DFT results

DFT-r2SCAN predicts that Lu2RuO6 [Pbca] has a ρ of 8.26 g cm⁻³, an energy relative to competing phases of 29 meV/atom and a cohesion energy of 6.12 eV per atom. r2SCAN+DMFT at 600 K with a fixed double counting gives intermetallic LiCoNi<sub>4</sub>Ga<sub>2</sub> [R-3m] (double counting: fixed, bands: r2scan, kelvin: 600) a share of the density of states projected onto magnetic ions at the poorer gap edge in dynamical mean-field theory (0 if there is no gap or a wide band sets it) of 0.00 %. DFT-r2SCAN predicts that manganese gallium phosphide (Mn<sub>2</sub>Ga<sub>6</sub>P) [P4/mmm] has a ρ of 5.94 g cm⁻³, an energy relative to competing phases of 209 meV/atom, a cohesion energy of 3.02 eV per atom and a DOS at E<sub>F</sub> of 0.25 per eV per atom. DFT-r2SCAN gives ZrGaSi2 [Pmma] a mean atomic volume of 17.7 Å³/atom. DFT-r2SCAN predicts that platinum germanide (Pt<sub>2</sub>Ge<sub>3</sub>) [P2<sub>1</sub>/c] (non-spin-polarized) has a ΔH<sub>f</sub> of -0.41 eV per atom. DFT-r2SCAN gives orthorhombic zirconium(IV) nitride a ρ of 6.39 g cm⁻³ and a cohesion energy of 6.94 eV per atom. In the lab, Zr3N4 (phase not stated) shows a density of 5.9 g/cm³. r2SCAN+rVV10 gives scandium vanadium tungsten oxide (ScVWO<sub>7</sub>) [P1] a ΔH<sub>f</sub> of -2.79 eV per atom. PBEsol+DMFT at 600 K, paramagnetic gives KBa<sub>2</sub>RuNb<sub>2</sub>O<sub>9</sub> [P-3m1] a maximum DMFT instantaneous local moment √⟨m_z²⟩ of 1.40 Bohr magnetons, a largest long-time local moment (z component, paramagnetic DMFT) of 0.85 Bohr magnetons and a gap in the paramagnetic DMFT spectral function of 0.0 eV. DFT-r2SCAN predicts that intermetallic MnCuAl<sub>2</sub> [P4/mmm] has a calculated bandgap of 0.00 eV. DFT-r2SCAN gives Nb<sub>6</sub>Mn<sub>6</sub>BeSi<sub>3</sub>As<sub>2</sub> [P3] a ρ of 7.22 g cm⁻³, a cohesion energy of 5.05 eV per atom and a DOS at E<sub>F</sub> of 0.354 per eV per atom. r2SCAN+U+rVV10 gives FePdSbO<sub>5</sub> [P-1] a highest magnetic moment on any atom of 3.97 Bohr magnetons, a magnetisation μ<sub>0M</sub> of 0.00 T and a lowest energy among non-FM spin configurations, referenced to FM of -74 meV per magnetic atom. DFT-r2SCAN predicts that Ag3PdGaO4 [P2/m] has a ΔH<sub>f</sub> of -0.79 eV per atom. DFT-r2SCAN gives intermetallic TiWSn<sub>2</sub> [P3m1] a mean atomic volume of 23.7 Å³/atom. DFT-r2SCAN gives intermetallic Pt<sub>2</sub>CuAl [I4/mmm] a ρ of 14.50 g cm⁻³, an energy relative to competing phases of -51 meV/atom, a cohesion energy of 5.47 eV per atom and a DOS at E<sub>F</sub> of 0.23 per eV per atom. spin-polarised G0W0@r2SCAN predicts that rhombohedral BFO [R3c] has a r²SCAN-based G₀W₀ offset of the lowest unoccupied d level above the conduction band edge of 0.00 eV. DFT-r2SCAN predicts that intermetallic LaHg<sub>2</sub>(10-12) [P6/mmm] has a surface energy σ of 0.79 J m-2. DFT-r2SCAN gives MgNi3Fe5Cr3O16 [R3m] a ΔH<sub>f</sub> of -1.91 eV per atom. DFT-r2SCAN predicts that calcium yttrium oxide (Ca<sub>2</sub>Y<sub>2</sub>O<sub>5</sub>) [P-1] has a ΔH<sub>f</sub> of -3.47 eV per atom. r2SCAN+rVV10 predicts that Mn3TeCl10 [Pnn2] has a ρ of 3.25 g cm⁻³, an energy relative to competing phases of 49 meV/atom and a cohesion energy of 3.17 eV per atom. DFT-HSE06 gives silicon diiodide (SiI<sub>2</sub>) [R-3] a calculated bandgap of 2.96 eV. linear response in PBEsol gives MnP-type cobalt monophosphide a total EPC strength of 0.29. DFT-r2SCAN predicts that intermetallic TiCr<sub>2</sub>Ir<sub>3</sub> [P4/mmm] has a mean atomic volume of 14.2 Å³/atom. r2SCAN+rVV10 gives Bi<sub>2</sub>Sb<sub>3</sub>P<sub>3</sub> [P-1] a ρ of 6.49 g cm⁻³, an energy relative to competing phases of 31 meV/atom, a cohesion energy of 2.99 eV per atom and a DOS at E<sub>F</sub> of 0.08 per eV per atom. r2SCAN+DMFT at 600 K with a fixed double counting, paramagnetic predicts that intermetallic MoMnRu<sub>6</sub> [P-6m2] (double counting: fixed, bands: r2scan, kelvin: 600) has a gap in the paramagnetic DMFT spectral function of 0.0 eV, a DFT+DMFT mass enhancement factor of 1.30, a Sommerfeld coefficient γ per formula unit from DMFT of 24.8 mJ/(mol K²), a DMFT persistent local moment of 0.78 Bohr magnetons and an instantaneous local moment from dynamical mean-field theory of 2.31 Bohr magnetons. r2SCAN+rVV10 predicts that CuO [P42/mmc] has a mean atomic volume of 10.7 Å³/atom. Experimentally, CuO (C2/c) has a volume of 10.13 Å³/atom (diffraction). PBEsol+DMFT at 600 K, paramagnetic predicts that ferrous oxide (FeO) [I-4m2] (double counting: following, bands: pbesol, kelvin: 600) has a paramagnetic bandgap E<sub>g</sub> calculated with DMFT of 1.3 eV, a largest long-time local moment (z component, paramagnetic DMFT) of 3.83 Bohr magnetons and a maximum DMFT instantaneous local moment √⟨m_z²⟩ of 3.85 Bohr magnetons. DFT-r2SCAN gives PdSb<sub>2</sub>O<sub>6</sub> [P-31m] a mean atomic volume of 12.3 Å³/atom. r2SCAN+U gives lanthanum nickel oxide (La<sub>2</sub>NiO<sub>5</sub>) [P2<sub>1</sub>/c] a mean atomic volume of 13.0 Å³/atom. DFT-r2SCAN predicts that a (111) slab of lead nickel oxide (Pb<sub>2</sub>Ni<sub>2</sub>O<sub>7</sub>) [Fd-3m] has a surface energy σ of 0.56 J m-2. DFT-HSE06 gives sodium tin osmium oxide (Na<sub>2</sub>SnOsO<sub>6</sub>) [R3] a calculated minimum direct energy gap of 1.84 eV. derived from the RPA on formation and cohesion (on r2SCAN's orbitals) gives Ba<sub>5</sub>TeS<sub>4</sub> [I4/m] a gravimetric heat of formation (RPA, exothermic positive) of 2.385 kJ/g. r2SCAN+rVV10 predicts that rubidium lead trichloride (RbPbCl<sub>3</sub>) [R3m] has a ΔH<sub>f</sub> of -1.73 eV per atom.